Compound, Space group, Functional, Calculated band gap [eV], observed
Ca2ThF8, I4/mmm, PBE0, 10.0, -
orthorhombic CrSbS3 (chromium antimony trisulfide), Pnma, HSE06, 1.7, band gap 0.9 eV (resistivity against temperature)
orthorhombic K3O4Sb, Pmn2_1, DD-r2SCANH with spin-orbit coupling, 7.0, -
tetragonal Cl2HKMn, P4/mmm, r2SCAN+rVV10, 2.4, -
trigonal Na3O8Sb3, P-3, r2SCAN, 1.3, -
monoclinic Cu2GeK2S4, P2/c, HSE06, 2.7, Cu2GeK2S4 (monoclinic): band gap 2.3 eV (single crystal)
tetragonal O12Os2Sr3Tc2, P-4m2, r2SCAN+rVV10, 0.6, -
monoclinic AgCuO2, C2/m, r2SCAN+rVV10, 0.0, -
rhombohedral F6FeV, R-3, HSE06, 2.5, -
tetragonal Tl3AlF6 (thallium hexafluoroaluminate), I4/mmm, HSE06, 3.9, -
monoclinic Ga2O12Te2Zn3, C2, r2SCAN, 2.1, -
LaFeNiAs2, I-4m2, r2SCAN, 0.0, -
rhombohedral CdGeLa2O6, R-3, DD-r2SCANH with spin-orbit coupling, 5.7, -
Au3SbS3, R3c, HSE06, 2.0, -
orthorhombic Cu2O3Sr, Cmmm, r2SCAN, 1.1, -
NaPd2AuSb, P4/nmm, PBE, 0.0, -